Q: What does r²SCAN give for TaSbO5 in I4mm (remark: doubtful: it includes the strain energy of another functional's geometry)?
A: The enthalpy of formation is -2.09 eV atom⁻¹.

Task: estimate the PBEsol result for B2 MgTl in Pm-3m.
Answer: enthalpy of formation -0.10 eV atom⁻¹
In the lab, MgTl (Pm-3m) shows a formation enthalpy of -12 kcal/mol (298 K).

Task: estimate the WC result for RhCo in P-6m2 (remark: doubtful: it includes the strain energy of another functional's geometry).
Answer: enthalpy of formation 0.07 eV atom⁻¹

Task: estimate the PBE result for Pd6Ge2Si in P-6.
Answer: enthalpy of formation -0.57 eV atom⁻¹

Q: What does MACE-MPA-0 (machine-learned potential) give for double perovskite LiSr2ReO6 in Fm-3m?
A: The enthalpy of formation is -2.48 eV atom⁻¹.

Q: What does PBEsol give for YNi2B2C in I4/mmm (remark: doubtful: it includes the strain energy of another functional's geometry)?
A: The enthalpy of formation is -0.56 eV atom⁻¹.

Q: What does MACE-MPA-0 (machine-learned potential) give for Ge2BiSb3Te8 in Pm?
A: The enthalpy of formation is -0.03 eV atom⁻¹.

Task: estimate the r²SCAN result for 21R-silicon carbide (remark: doubtful: it includes the strain energy of another functional's geometry).
Answer: enthalpy of formation -0.36 eV atom⁻¹
Measurements on SiC (F-43m) find a formation enthalpy of -73.1 kJ/mol (give or take 0.033, at 298 K).